When the trigonal Ga1 In1 O6 Te1(0001) surface in No. 149 is calculated with band alignment in G0W0 (on r2SCAN's bands), the quasiparticle ionisation energy (IE) from G_0W_0 is 10.08 eV and the G0W0 electron affinity of the most stable surface is 6.07 eV.
We ran band alignment in G0W0 (on r2SCAN's bands) on the triclinic Br2 Nb1 S2(001) surface in No. 2 and found that its quasiparticle ionisation energy (IE) from G_0W_0 is 6.55 eV and its G0W0 electron affinity of the most stable surface is 3.78 eV.
When the cubic silver niobium selenide Ag3NbSe4(110) surface in No. 215 is calculated with band alignment in G0W0 (on r2SCAN's bands), the quasiparticle ionisation energy (IE) from G_0W_0 is 5.54 eV and the G0W0 electron affinity of the most stable surface is 3.12 eV.
When the chalcopyrite AgAlTe2(110) surface is calculated with band alignment in G0W0 (on r2SCAN's bands), the quasiparticle ionisation energy (IE) from G_0W_0 is 6.14 eV and the G0W0 electron affinity of the most stable surface is 3.85 eV.
We ran band alignment in G0W0 (on r2SCAN's bands) on the tetragonal mercury indium gallium sulfide HgInGaS4(100) surface in No. 82 and found that its quasiparticle ionisation energy (IE) from G_0W_0 is 7.97 eV and its G0W0 electron affinity of the most stable surface is 5.28 eV.
When the trigonal Be2 Po1 Te1(10-10) surface in No. 156 is calculated with band alignment in G0W0 (on r2SCAN's bands), the quasiparticle ionisation energy (IE) from G_0W_0 is 5.78 eV and the G0W0 electron affinity of the most stable surface is 2.78 eV.
We ran band alignment in G0W0 (on r2SCAN's bands) on the trigonal Ba1 Ge1 O6 Te1(11-22) surface in No. 149 and found that its quasiparticle ionisation energy (IE) from G_0W_0 is 8.67 eV and its G0W0 electron affinity of the most stable surface is 2.68 eV.
We ran band alignment in G0W0 (on r2SCAN's bands) on the monoclinic In1 O4 Sb1(010) surface in No. 13 and found that its quasiparticle ionisation energy (IE) from G_0W_0 is 8.87 eV and its G0W0 electron affinity of the most stable surface is 5.42 eV.
When the (110) surface of Cu3TaTe4 in P-43m is calculated with band alignment in G0W0 (on r2SCAN's bands), the quasiparticle ionisation energy (IE) from G_0W_0 is 5.02 eV and the EA (G0W0) is 3.29 eV.
We ran band alignment in G0W0 (on r2SCAN's bands) on the (010) surface of MoO3 in Ama2 and found that its quasiparticle ionisation energy (IE) from G_0W_0 is 9.45 eV and its G0W0 electron affinity of the most stable surface is 6.43 eV. In the lab, MoO3 (Pnma) shows an ionisation energy of 9.5 eV and an electron affinity of 6.4 eV.
We ran band alignment in G0W0 (on r2SCAN's bands) on the tetragonal Br1 Lu1 O1(001) surface in No. 129 and found that its quasiparticle ionisation energy (IE) from G_0W_0 is 8.67 eV and its G0W0 electron affinity of the most stable surface is 2.29 eV.
We ran band alignment in G0W0 (on r2SCAN's bands) on the tetragonal ordered Cd0.5Zn0.5S(110) surface in No. 122 and found that its quasiparticle ionisation energy (IE) from G_0W_0 is 7.26 eV.
We ran band alignment in G0W0 (on r2SCAN's bands) on the orthorhombic Li2 O6 Te1 Ti1(010) surface in No. 34 and found that its quasiparticle ionisation energy (IE) from G_0W_0 is 9.17 eV and its G0W0 electron affinity of the most stable surface is 4.31 eV.
When the orthorhombic O7 Sn2 Te1(100) surface in No. 20 is calculated with band alignment in G0W0 (on r2SCAN's bands), the quasiparticle ionisation energy (IE) from G_0W_0 is 11.65 eV and the G0W0 electron affinity of the most stable surface is 8.78 eV.
We ran band alignment in G0W0 (on r2SCAN's bands) on the (0001) surface of AlGeSe in P-3m1 and found that its quasiparticle ionisation energy (IE) from G_0W_0 is 5.20 eV and its G0W0 electron affinity of the most stable surface is 3.37 eV.
We ran band alignment in G0W0 (on r2SCAN's bands) on the monoclinic ordered Li2Hg0.25Cd0.75Cl4(001) surface in No. 6 and found that its quasiparticle ionisation energy (IE) from G_0W_0 is 10.07 eV and its G0W0 electron affinity of the most stable surface is 5.70 eV.
We ran band alignment in G0W0 (on r2SCAN's bands) on the (010) surface of SnGeS2 in Pmc21 and found that its quasiparticle ionisation energy (IE) from G_0W_0 is 5.21 eV and its EA (G0W0) is 3.72 eV.
When the tetragonal Bi2 Cl1 O4 Tl1(001) surface in No. 123 is calculated with band alignment in G0W0 (on r2SCAN's bands), the quasiparticle ionisation energy (IE) from G_0W_0 is 7.58 eV and the G0W0 electron affinity of the most stable surface is 5.17 eV.
When the tetragonal As1 In1 O4(001) surface in No. 88 is calculated with band alignment in G0W0 (on r2SCAN's bands), the quasiparticle ionisation energy (IE) from G_0W_0 is 9.79 eV and the G0W0 electron affinity of the most stable surface is 5.75 eV.
We ran band alignment in G0W0 (on r2SCAN's bands) on the (110) surface of NaTe2O4Cl in P4/mmm and found that its quasiparticle ionisation energy (IE) from G_0W_0 is 8.23 eV and its G0W0 electron affinity of the most stable surface is 6.69 eV.
We ran band alignment in G0W0 (on r2SCAN's bands) on the gamma-SnF2(101) surface in No. 92 (against: Si) and found that its quasiparticle ionisation energy (IE) from G_0W_0 is 7.45 eV, its EA (G0W0) is 1.83 eV, its CBO vs Si (G0W0, most stable face) is 2.79 eV, its hole barrier height from Si (G0W0, most stable facet) is 1.51 eV and its quasiparticle barrier height min(Φe, Φh) from Si at the G_0W_0 level is 1.51 eV.
When the calcite-type InBO3(10-14) surface is calculated with band alignment in G0W0 (on r2SCAN's bands), the quasiparticle ionisation energy (IE) from G_0W_0 is 9.18 eV and the G0W0 electron affinity of the most stable surface is 3.53 eV.
We ran band alignment in G0W0 (on r2SCAN's bands) on the monoclinic Br4 Cl2 In1 Tl1(001) surface in No. 5 and found that its quasiparticle ionisation energy (IE) from G_0W_0 is 8.87 eV and its G0W0 electron affinity of the most stable surface is 5.39 eV.
When the monoclinic vanadium rhenium oxide VReO6(100) surface in No. 5 is calculated with band alignment in G0W0 (on r2SCAN's bands), the quasiparticle ionisation energy (IE) from G_0W_0 is 8.95 eV and the G0W0 electron affinity of the most stable surface is 5.71 eV.
We ran band alignment in G0W0 (on r2SCAN's bands) on the tetragonal Ge1 Se4 Zn2(102) surface in No. 121 and found that its quasiparticle ionisation energy (IE) from G_0W_0 is 7.16 eV and its EA (G0W0) is 4.26 eV.
We ran band alignment in G0W0 (on r2SCAN's bands) on the (100) surface of orthorhombic GeS in Pnma and found that its quasiparticle ionisation energy (IE) from G_0W_0 is 5.58 eV and its G0W0 electron affinity of the most stable surface is 3.72 eV. In experiments on GeS (Pnma), the electron affinity is 4.11 eV (photoemission ionisation energy minus band gap). In experiments on GeS (orthorhombic (GeS-type, Pnma)), the ionisation energy is 5.7 eV (photoemission).
We ran band alignment in G0W0 (on r2SCAN's bands) on the trigonal barium bismuth oxide BaBi2O6(0001) surface in No. 162 and found that its quasiparticle ionisation energy (IE) from G_0W_0 is 6.22 eV and its G0W0 electron affinity of the most stable surface is 3.27 eV.
When the (001) surface of B4O5Cl2 in C2 is calculated with band alignment in G0W0 (on r2SCAN's bands), the quasiparticle ionisation energy (IE) from G_0W_0 is 10.32 eV and the G0W0 electron affinity of the most stable surface is 0.80 eV.
We ran band alignment in G0W0 (on r2SCAN's bands) on the (10-10) surface of ZnInIO6 in P321 and found that its quasiparticle ionisation energy (IE) from G_0W_0 is 9.91 eV and its G0W0 electron affinity of the most stable surface is 6.43 eV.
When the LiInSiO4 olivine(010) surface is calculated with band alignment in G0W0 (on r2SCAN's bands), the quasiparticle ionisation energy (IE) from G_0W_0 is 9.10 eV and the G0W0 electron affinity of the most stable surface is 2.86 eV.